Task: estimate the HSE06 hybrid DFT result for SrKPS4 (Pnma, orthorhombic).
Answer: calculated minimum direct band gap 3.75 eV
Experimentally, it has a band gap of 3.92 eV (orthorhombic, TlEuPS4 type, powder, 300 K, UV-vis diffuse reflectance).

Task: estimate the HSE06 hybrid DFT result for Ca2BiF (P21/c).
Answer: calculated minimum direct band gap 1.57 eV and calculated electronic band gap E_g with SOC included 1.14 eV

Task: estimate the HSE06 hybrid DFT result for Y2Se3 (Fddd, orthorhombic).
Answer: calculated minimum direct band gap 2.19 eV

Task: estimate the HSE06 hybrid DFT result for SnNa2F6 (P4_2/mnm, tetragonal).
Answer: calculated minimum direct band gap 7.67 eV

Task: estimate the HSE06+D3 result for ordered CdTe0.2S0.8 (I-4m2, tetragonal).
Answer: calculated minimum direct band gap 1.49 eV, calculated electronic band gap E_g with SOC included 1.27 eV, theoretical density 5.20 g/cm3 and signed distance to the hull of all other phases (positive above) 21 meV/atom
Measurements on CdTe0.2S0.8 (alloy, wurtzite, P63mc) find an optical gap of 2.0 eV (film, direct allowed transition, optical transmission).

Q: What does HSE06 hybrid DFT give for Tl2TeBr4 (I4/mmm)?
A: The calculated minimum direct band gap is 2.31 eV.

Task: estimate the HSE06 hybrid DFT result for BaTl2O2 (R-3m, rhombohedral).
Answer: calculated minimum direct band gap 2.58 eV

Q: What does HSE06 hybrid DFT give for Li4P2O7 (P-1)?
A: The calculated minimum direct band gap is 7.69 eV, the theoretical density is 2.34 g/cm3 and the signed distance to the hull of all other phases (positive above) is -10 meV/atom.